{"formula": "A15 IrMo₃", "case": "P = 7.5 GPa", "xc": "hybrid DFT (HSE06)", "computed electronic band gap [eV]": 0.00, "measured": "IrMo3 (Pm-3n) at ambient pressure: band gap 0 eV (a metal, no gap)"}